Calculations on Ta2AuN (P-3m1) with DFT-r2SCAN yield a bulk modulus B of 225 GPa. Calculations on patronite VS4 (C2/c) with r2SCAN+rVV10 yield a bulk modulus B of 22 GPa. With DFT-r2SCAN, we obtain for Ti3N4 (Pm-3m) a bulk modulus B of 268 GPa. Experimentally, Ti3N4 (I-43d) has a bulk modulus of 290 GPa (X-ray P-V equation of state in a diamond anvil cell). Calculations on chalcopyrite CuGaSe2 with DFT-r2SCAN yield a bulk modulus B of 70 GPa. Experiment gives CuGaSe2 (I-42d) a bulk modulus of 71 GPa (chalcopyrite). Calculations on Sn2Se3 (Pnma) with r2SCAN+rVV10 yield a bulk modulus B of 28 GPa. Calculations on CrNiPt2 (P4/mmm) with DFT-r2SCAN yield a bulk modulus B of 219 GPa. Calculations on MnTiV4O14 (R-3) with r2SCAN+U yield a bulk modulus B of 29 GPa. Calculations on NiZr7Te14 (P3) with DFT-r2SCAN yield a bulk modulus B of 21 GPa.